DFT results

compound & symmetry & expt. & theory & calculated energy gap [eV] \\
\hline
ordered CsGa$_{0.5}$Al$_{0.5}$Se$_{1.5}$S$_{0.5}$ & C2/c & - & HSE06 hybrid DFT & 3.08 \\
molybdenum oxide MoO$_3$ & P2/c & MoO3 (α, orthorhombic, Pnma): optical gap 3.1 eV (powder, 298 K, approximate, UV-Vis diffuse reflectance) & r2SCAN+U & 2.28 \\
aluminum vanadium oxide Al$_2$V$_4$O$_9$ & P321 & - & HSE06 hybrid DFT & 1.56 \\
yttrium gallium aluminum oxide Y$_{11}$Ga$_{20}$AlO$_{48}$ & C2 & - & r2SCANh & 4.88 \\
cesium palladium gallium germanide CsPdGa$_4$Ge$_2$ & P4/mmm & - & r2SCAN+rVV10 & 0.00 \\
HgIn14Ge6S28 & P-1 & - & r2SCANh & 1.65 \\
BiCsO$_6$RaTe & R-3m & - & DFT (PBEsol) & 1.28 \\
GaTeBr & Pnnm & - & HSE06 hybrid DFT & 2.92 \\
thallium titanium oxide Tl$_2$TiO$_5$ & Pnma & - & DD-r2SCANH with spin-orbit coupling & 2.18 \\
Ba6In2O8(O2) & I4/m & - & r2SCAN meta-GGA & 3.18 \\
sanbornite (BaO$_5$Si$_2$) & - & - & HSE06 hybrid DFT & 6.57 \\
potassium niobium chloride KNb$_2$Cl$_9$ & P6$_3$/mmc & - & HSE06 hybrid DFT & 1.51 \\
STeW & Cm & - & HSE06 hybrid DFT & 1.40 \\
As$_2$Cd$_2$Li$_8$Se$_3$ & R-3m & - & DD-RSH-CAM with spin-orbit coupling & 2.25 \\
Ca$_6$Ga$_{17}$La$_6$O$_6$S$_{36}$Tl & P1 & - & HSE06 hybrid DFT & 3.47 \\
intermetallic La$_7$Pd$_3$ & P6$_3$mc & band gap 0 eV (a metal, no gap) & r2SCAN meta-GGA & 0.00 \\
AuGaTe2 & I-42d & - & HSE06 with spin-orbit coupling & 0.00 \\
thallium indium sulfide TlInS$_2$ & R-3m & TlInS2 (monoclinic layered, C2/c): band gap 2.23 eV (300 K, optical measurements) & r2SCAN meta-GGA & 0.97 \\
BeCuGaHgTe$_4$ & I-4 & - & HSE06 with spin-orbit coupling & 0.89 \\
Bi$_8$Ga$_{14}$O$_{36}$RuTi & P1 & - & r2SCANh & 1.51 \\
bismuth gold sulfide BiAuS$_2$ & Pnma & - & HSE06+D3 & 1.33 \\
FeSi-type GaPt & - & band gap 0 eV (B20, a metal, no gap) & HSE06 hybrid DFT & 0.00 \\
ordered Hg$_{0.5}$Cd$_{0.5}$SiAs$_2$ & P222$_1$ & - & HSE06 hybrid DFT & 0.94 \\
BeO$_7$Pb$_2$Si$_2$ & C2/c & - & r2SCAN meta-GGA & 3.72 \\
rock-salt LaP & Fm-3m & - & HSE06 hybrid DFT & 0.15 \\
Ba$_2$LiMg$_4$O$_{24}$P$_4$TlW$_2$ & C2/m & - & HSE06 hybrid DFT & 3.98 \\
palladium lead silicide PdPbSi & P2$_1$3 & - & r2SCAN meta-GGA & 0.00 \\
B$_2$F$_{14}$NiZn$_2$ & R-3 & - & HSE06 hybrid DFT & 3.25 \\
GeSc$_2$Se$_4$ & R-3m & - & r2SCAN+rVV10 & 1.37 \\
CaCs$_6$O$_8$TeV$_2$ & P-3m1 & - & r2SCAN meta-GGA & 2.29 \\
barium rhenium oxide BaReO$_3$ & P6$_3$/mmc & - & HSE06 hybrid DFT & 2.26 \\
Al$_2$CS & I-42d & - & HSE06 hybrid DFT & 2.52 \\